Simulation summary

W3CrN4 [P3m1] by PBE -> total magnetic moment per atom 0.2 μB/atom
Sn2Pd2Eu [P4/nmm] by WC -> total magnetic moment per atom 1.4 μB/atom
L12 Ni3Fe [Pm-3m], ε_[001] = +1%, uniaxial by optB88-vdW -> total magnetic moment per atom 1.2 μB/atom [expt.: unstrained Ni3Fe (Cu3Au type, Pm-3m): saturation moment per atom = 1.2 μB (0 K, ordered state)]
CrNb2Hf2N5 [I4/mmm], (001) plane strained biaxially by +2.4% by PBEsol -> total magnetic moment per atom 0.2 μB/atom
Co13Zr2YC2 [P6/mmm] by PBE -> total magnetic moment per atom 0.6 μB/atom
K3MoF6 [Fm-3m], at 5 GPa by PBEsol -> total magnetic moment per atom 0.3 μB/atom
PtMn3As [P-4m2] by r2SCAN -> total magnetic moment per atom 0.0 μB/atom
Ni5Co4Fe2Mn [Pmmm], at a pressure of 8 GPa by PBEsol -> total magnetic moment per atom 1.3 μB/atom
Ni2Sr2O5 [Pbam] by r2SCAN -> total magnetic moment per atom 0.2 μB/atom
VHfSSe3 [P3m1], +2% uniaxial strain along [11-20] by r2SCAN+rVV10 -> total magnetic moment per atom 0.2 μB/atom
TiVS2Se2 [P2/m] by PBEsol -> total magnetic moment per atom 0.0 μB/atom
VTiO3 [R3c] by r2SCAN -> total magnetic moment per atom 0.0 μB/atom
FeCu2SSe2 [P3m1], ε_[11-20] = -1%, uniaxial by PBEsol -> total magnetic moment per atom 0.3 μB/atom
Co9Mo [P-6m2], (0001) plane strained biaxially by +1.6% by PBEsol -> total magnetic moment per atom 1.3 μB/atom
Co7Cu [P4/mmm] by WC -> total magnetic moment per atom 1.4 μB/atom
Al3CrSr2O8 [P2_1] by r2SCAN -> total magnetic moment per atom 0.2 μB/atom
MnP-type iron monophosphide [Pnma] by r2SCAN (remark: not the ground state) -> total magnetic moment per atom 0.2 μB/atom
barium iron niobate (Ba2FeNbO6) [P4/mmm], +3.6% [001] uniaxial strain, lateral dimensions fixed by r2SCAN (remark: not the ground state) -> total magnetic moment per atom 0.5 μB/atom
Al2AgMn [P4/mmm], at the lattice parameters of MnNiAl2 by PBE -> total magnetic moment per atom 0.3 μB/atom
B27 iron monoboride by BLYP -> total magnetic moment per atom 0.6 μB/atom [expt.: saturation moment per atom = 0.56 μB (FeB type, bulk magnetic measurements)]
Mn3ScB4O12 [R32] by PBE+U -> total magnetic moment per atom 0.6 μB/atom
Cu2CoMg [P-42m] by PBE -> total magnetic moment per atom 0.0 μB/atom
TaVSn2S6TeSe [P3m1], +0.8% biaxial strain in the (0001) plane by vdW-DF-cx -> total magnetic moment per atom 0.1 μB/atom
Sn2Co3 [R-3m], (0001) plane strained biaxially by +4.5% by PBE -> total magnetic moment per atom 0.4 μB/atom
Fe2PdPt3Ni2 [Cmmm] by WC -> total magnetic moment per atom 1.1 μB/atom
cubic CaRuO3 [Pm-3m], on the lattice of SrRuO3 by PBEsol -> total magnetic moment per atom 0.4 μB/atom
MnSeTe [P21/c], +1.2% uniaxial strain along [001] by PBEsol -> total magnetic moment per atom 0.3 μB/atom
FeMn2As3 [Pm] by PBE -> total magnetic moment per atom 0.6 μB/atom
V2PbO4 [Cmmm] by PBE+U -> total magnetic moment per atom 0.6 μB/atom
IrCo3Si4 [Pm], on the lattice of IrPd3Si4 by PBE -> total magnetic moment per atom 0.0 μB/atom
spinel cadmium chromium sulfide by LAK -> total magnetic moment per atom 0.9 μB/atom [expt.: net moment = 0.857 μB/atom (at 2 K, by SQUID magnetometry, on a single crystal)]
MnNi [Amm2], at a pressure of 5 GPa by rev-vdW-DF2 -> total magnetic moment per atom 0.0 μB/atom